Relaxed structures from a DFT study of P on Nb's site in Nb2O5 (C2/c)

They can include metastable forms and reference structures, such as a clean host or a free molecule. Learned potentials proposed many of the starting structures, and made any amorphous part.

A periodic cell (Nb19O50P), relaxed in r2SCAN with forces of up to 0.30 eV/Å left:
70
Lattice="6.3972 -7.3394 0.0298 -7.8231 -2.4465 5.3619 -4.9713 -7.3394 -5.4214" pbc="T T T"
Nb -0.482 -13.549 -4.063
O -4.995 -6.701 -4.053
Nb -3.526 -11.135 -4.033
P -3.415 -6.098 -3.929
O -1.657 -15.045 -3.43
O -1.772 -10.13 -3.369
O 2.279 -12.074 -2.954
O -4.282 -9.55 -2.866
O -0.671 -12.539 -2.56
O -7.097 -10.082 -2.565
O -0.706 -7.595 -2.498
O -3.262 -6.887 -2.255
O -3.248 -11.968 -1.99
O 3.131 -9.445 -2.005
Nb -1.501 -11.04 -1.373
Nb 2.129 -11.025 -1.423
O 0.334 -10.359 -1.414
Nb -7.8 -8.537 -1.404
Nb -4.211 -8.474 -1.426
O -6.017 -7.797 -1.418
Nb -1.403 -6.048 -1.386
O 0.368 -5.325 -1.351
O -6.042 -12.719 -1.325
Nb 2.172 -6.058 -1.299
Nb -4.314 -13.604 -1.203
O -2.411 -14.333 -0.683
O -8.886 -11.834 -0.683
O -2.457 -9.423 -0.724
O -2.463 -4.534 -0.729
O 3.988 -6.974 -0.65
O -4.987 -10.02 -0.217
O 1.424 -7.589 -0.153
O -4.975 -5.181 -0.215
O 1.437 -2.682 -0.084
O -4.91 -15.031 0.06
O -7.811 -14.399 0.137
O -7.825 -9.496 0.145
O -1.489 -7.062 0.12
O -1.448 -11.978 0.204
O -1.423 -2.155 0.18
O -3.959 -2.818 0.614
O -3.959 -12.575 0.705
O -3.959 -7.671 0.652
O 2.505 -5.265 0.715
O -10.46 -9.908 0.762
O -6.817 -11.707 1.334
Nb -8.613 -11.003 1.318
Nb -5.006 -11.014 1.295
O -0.345 -9.286 1.32
Nb -2.14 -8.606 1.34
O -6.767 -6.884 1.335
Nb -8.554 -6.187 1.298
Nb -4.975 -6.142 1.335
O -0.373 -4.457 1.318
Nb -2.146 -3.713 1.314
Nb 1.472 -8.601 1.362
O -9.672 -7.774 1.901
O -3.176 -10.143 1.978
O -3.19 -5.235 2.01
O -5.659 -9.504 2.531
O 0.712 -7.148 2.619
O -5.718 -4.612 2.555
O -2.145 -7.578 2.848
O -8.567 -5.228 2.851
O -4.656 -6.965 3.377
O -4.636 -2.111 3.37
Nb -2.89 -11.001 4.007
O -1.122 -10.24 3.996
Nb -2.872 -6.03 4.046
Nb -5.734 -3.59 4.07

A periodic cell (Nb19O50P), relaxed in r2SCAN with forces of up to 0.53 eV/Å left:
70
Lattice="6.3972 -7.3394 0.0298 -7.8231 -2.4465 5.3619 -4.9713 -7.3394 -5.4214" pbc="T T T"
Nb -3.479 -11.081 -4.088
Nb -0.52 -13.529 -4.038
P 2.672 -12.752 -3.993
O -4.836 -6.533 -3.95
O -1.634 -15.032 -3.449
O -1.705 -10.197 -3.363
O 2.084 -11.703 -3
O -4.212 -9.551 -2.928
O -7.09 -10.093 -2.573
O -0.724 -7.589 -2.552
O -0.659 -12.538 -2.526
O -3.208 -11.911 -2.004
O 3.135 -9.42 -1.965
O -3.233 -7.042 -1.788
O -6.041 -12.674 -1.45
O -6.043 -7.778 -1.467
Nb -4.277 -13.399 -1.361
Nb -1.437 -10.982 -1.363
Nb -4.278 -8.555 -1.388
Nb -7.811 -8.548 -1.418
O 0.34 -5.404 -1.398
O 0.361 -10.257 -1.313
Nb -1.512 -6.177 -1.337
Nb 2.114 -6.06 -1.293
Nb 2.141 -10.918 -1.195
O -8.794 -11.928 -0.806
O -2.499 -14.374 -0.716
O -2.43 -9.479 -0.695
O -2.453 -4.541 -0.73
O 4.045 -7.007 -0.631
O -4.982 -10.058 -0.194
O 1.465 -7.626 -0.168
O -4.971 -5.214 -0.239
O 1.456 -2.829 -0.231
O -5.101 -14.829 -0.106
O -7.772 -9.491 0.127
O -7.788 -14.423 0.156
O -1.436 -12.017 0.191
O -1.382 -7.067 0.225
O -1.396 -2.21 0.177
O -10.26 -10.314 0.494
O -3.939 -2.828 0.649
O -3.961 -12.583 0.656
O -3.952 -7.745 0.734
O 2.556 -5.299 0.732
O -6.787 -11.756 1.243
Nb -8.582 -6.179 1.227
Nb -8.649 -11.007 1.258
Nb -5.052 -11.049 1.344
O -0.337 -9.331 1.317
O -6.809 -6.932 1.281
Nb -5.012 -6.17 1.345
O -0.302 -4.486 1.348
Nb -2.077 -3.779 1.336
Nb -2.18 -8.645 1.361
Nb 1.415 -8.585 1.387
O -10.013 -7.841 1.817
O -3.132 -5.302 1.946
O -3.138 -10.204 2.006
O -5.655 -9.529 2.539
O 0.73 -7.092 2.535
O -5.637 -4.681 2.497
O -8.62 -5.312 2.815
O -2.092 -7.672 2.889
O -4.63 -2.101 3.319
O -4.636 -7.016 3.363
Nb -2.871 -11.006 4.027
O -1.074 -10.316 3.984
Nb -2.848 -6.109 4.015
Nb -5.677 -3.607 4.066
